Computed values

| formula | symmetry | case | method | remark | result | measured |
|---|---|---|---|---|---|---|
| ordered Ga0.5Al0.5Bi | P3m1 | [0001] axis strained by -2.4%, remaining dimensions unchanged | GGA-PBEsol | doubtful: the k-mesh, or the interpolation on it, may be too coarse | density of states within about 0.2 eV of the Fermi level 0.044 states/eV per atom | - |
| NbS2 | - | sheet, +3% biaxial strain in its plane | PET-OMAD-S (machine-learned potential) | - | energy relative to the unstrained cell 16.48 meV/atom; mean in-plane stress, positive in tension 2.650 N/m | - |
| ordered Sc0.75In0.25N | R-3m | uniaxial strain ε = +2.4% along [1-100] | GGA-PBE | - | hole mass (harmonic mean over directions) 0.404 m_e; energy relative to the unstrained cell 6.645 meV/atom; uniaxial stress, positive in tension 7.496 GPa | - |
| 3R-WS2 | - | uniaxial strain ε = +1.6% along [11-20] | PBE+D3(BJ) | without LO-TO splitting | top optical phonon 428 cm⁻¹ | unstrained WS2 (P63/mmc): highest zone-centre phonon 438.3 cm⁻¹ (powder, 300 K, infrared reflectance) |
| Hg3SeTe2 | I-4m2 | - | GGA-PBEsol | - | energy of formation -0.15 eV per atom | - |
| ZrAuPb2 | P4/nmm | - | PET-MAD-S 1.6 (machine-learned potential) | - | shear modulus (Hill average) 17.63 GPa; Young's modulus (Hill average) 48.33 GPa; elastic constant C11 86.66 GPa; elastic constant C12 56.82 GPa; elastic constant C13 46.86 GPa; elastic constant C33 85.47 GPa | - |
| ordered HfS0.4Se1.6 | P-3m1 | (0001) biaxial strain, ε = +1.5% | PBE+D3(BJ) | - | strain normal to the (0001) plane -0.614 % | - |
| NiSnO3 | R-3 | - | PBE+U | - | lattice constant a 5.314 Å; lattice constant c 14.16 Å | - |
| Ge3Si2C7 | Cm | -1.2% biaxial strain in the (100) plane | GGA-PBE | - | density of states within about 0.4 eV of the Fermi level 0.165 states/eV per atom; energy relative to the unstrained cell 3.853 meV/atom; mean in-plane stress, positive in tension -4.623 GPa | - |
| CsGeI3 | R3m | - | GGA-PBEsol | - | elastic constant C33 23.99 GPa; elastic constant C44 11.07 GPa; Poisson's ratio (Hill average) 0.247; longitudinal speed of sound in a polycrystal 2.518 km/s; transverse speed of sound in a polycrystal 1.459 km/s; elastic Debye temperature 141.1 K | - |
| ZrPtSSe3 | - | atomically thin sheet | r²SCAN | - | mean distance to the nearest neighbour 2.522 Å; height between the outermost atoms 3.479 Å; lattice constant a 3.713 Å; lattice constant b 12.23 Å; mean distance from the Zr site to its 6 nearest neighbours 2.658 Å | - |
| Ba2TiPbO6 | Fm-3m | (001) biaxial strain, ε = -2.4% | GGA-PBEsol | - | energy relative to the unstrained cell 16.85 meV/atom; mean in-plane stress, positive in tension -8.119 GPa | - |
| Zn2As2O7 | C2/m | - | MACE-MPA-0 (machine-learned potential) | - | volume 12.5 Å³ per atom | Zn2As2O7 (C2/c): volume 12.13 Å³/atom (240 K, diffraction) |
| Ge3C | P3m1 | - | GFN1-xTB (tight binding) | - | lowest optical phonon at the zone centre (negative if imaginary) 42.28 cm⁻¹ | - |
| monoclinic Nb6C5 | - | - | r²SCAN | - | density of states within about 0.4 eV of the Fermi level 0.326 states/eV per atom | - |
| Rb2SrSnIBr5 | Pmmm | at 1 GPa | GGA-PBEsol | - | longest distance from Rb to its first shell of neighbours 4.272 Å; change in volume -4.583 % | - |
| YSc4InN6 | Cm | -1.5% uniaxial strain along [010] | GGA-PBEsol | - | volume 11.9 Å³ per atom | - |
| TiNbGe4 | F222 | at a pressure of 10 GPa | r²SCAN | - | longest distance from Ti to its first shell of neighbours 2.874 Å; change in volume -6.232 % | - |
| Ti3MoCo2 | Fmm2 | - | EAM (force field) | doubtful: it relaxed to a cell whose proportions differ from the given one's by over 8%; without LO-TO splitting | top optical phonon 344 cm⁻¹ | - |
| NbTi3O8 | C2/m | - | MACE-MPA-0 (machine-learned potential) | - | volume 11.2 Å³ per atom | - |
| InGa3As4 | P3m1 | - | PET-MAD-S 1.6 (machine-learned potential) | - | energy of formation -0.39 eV per atom | - |
| BaCa2S3 | P-3m1 | - | GGA-PBEsol | - | elastic constant C13 37.77 GPa; elastic constant C33 95.56 GPa; elastic constant C44 43.61 GPa | - |
| ZrSiC2 | P3m1 | - | LAK | - | calculated band gap 1.25 eV | - |
| MgZnO2 | R-3m | - | GGA-PBEsol | - | lattice constant a 3.002 Å; lattice constant c 29.35 Å; density 5.292 g/cm³; mean distance to the nearest neighbour 2.113 Å; shortest distance from Zn to its first shell of neighbours 2.132 Å; longest distance from Zn to its first shell of neighbours 2.140 Å | - |
| SnSi2C3 | I-4m2 | +1.2% biaxial strain in the (001) plane | SCAN | - | mean electron mass 0.29 electron masses | - |
| matlockite-type SrFBr | - | uniaxial strain ε = -1% along [110] | GGA-PBE | doubtful | hole mass (harmonic mean over directions) 1.217 m_e | - |
| Ga5N4As | I-4m2 | - | GFN1-xTB (tight binding) | - | volume 14.9 Å³ per atom | - |
| Sc5Ru3 | P6_3/mcm | - | LDA (VWN) | - | density of states within about 0.4 eV of the Fermi level 0.731 states/eV per atom | - |
| Nb3Rh | Pm-3n | -0.8% biaxial strain in the (001) plane | GGA-PBEsol | - | density of states within about 0.2 eV of the Fermi level 0.779 states/eV per atom; energy relative to the unstrained cell 3.912 meV/atom; mean in-plane stress, positive in tension -3.933 GPa | - |
| GaTe | - | atomically thin sheet, strained +2% along both in-plane axes | r²SCAN | - | mean distance to the nearest neighbour 2.568 Å; height between the outermost atoms 4.880 Å; shortest distance from Ga to its first shell of neighbours 2.438 Å; longest distance from Ga to its first shell of neighbours 2.699 Å | - |
| ordered SnS0.5SeTe0.5 | P3m1 | (0001) biaxial strain, ε = +1% | PBE+D3(BJ) | - | lattice constant a 3.893 Å; lattice constant c 11.86 Å; density 5.923 g/cm³; mean distance to the nearest neighbour 2.750 Å; shortest distance from S to its first shell of neighbours 2.658 Å; longest distance from S to its first shell of neighbours 2.658 Å | - |
| HfTiSe2Te2 | - | sheet | SevenNet-l3i5 (machine-learned potential) | - | energy of formation -0.97 eV per atom | - |